Computed values

## wolframite InTaO4
MACE-MPA-0+D3(BJ) (machine-learned potential) results
atomic volume: 12.3 A^3/atom
lab value: volume = 11.98 Å³/atom (diffraction)

## TaPt2 in I4/mmm
PET-MAD-S 1.6 (machine-learned potential) results
remark: without LO-TO splitting
highest-frequency Γ mode without LO–TO splitting: 183 cm⁻¹

## ErCo2Si2 in I4/mmm, no. 139
HISS results
DOS near EF (about ±0.2 eV): 0.203 states/eV per atom
spin polarization near EF: -0.18 %
largest local spin magnetic moment μ_spin: 3.015 Bohr magnetons

## Pt2BiSb in P-6m2, no. 187, Pt_i⁰ center, 32-atom supercell, referenced to the pure elements
r²SCAN results
energy of formation: 1.13 eV

## TiMn4Te4 in I4/m, no. 87
r²SCAN results
remark: doubtful
DOS near EF (about ±0.4 eV): 0.653 states/eV per atom
spin polarization near EF: -11.34 %
largest local spin magnetic moment μ_spin: 3.443 Bohr magnetons

## La6RuTe5 in C2/m, no. 12
PBEsol results
ΔEf: -1.34 eV per atom

## AuAg2In in I4/mmm, no. 139
r²SCAN+SOC results
DOS near EF (about ±0.4 eV): 0.286 states/eV per atom

## SrMg2Y (1 1 0) in P4/mmm, no. 123, film thickness 13.9 Å
r²SCAN results
average nearest-neighbour interatomic distance: 3.329 Å
film thickness measured between the outermost atomic centers: 11.89 Å
shortest interatomic distance d_min: 3.171 Å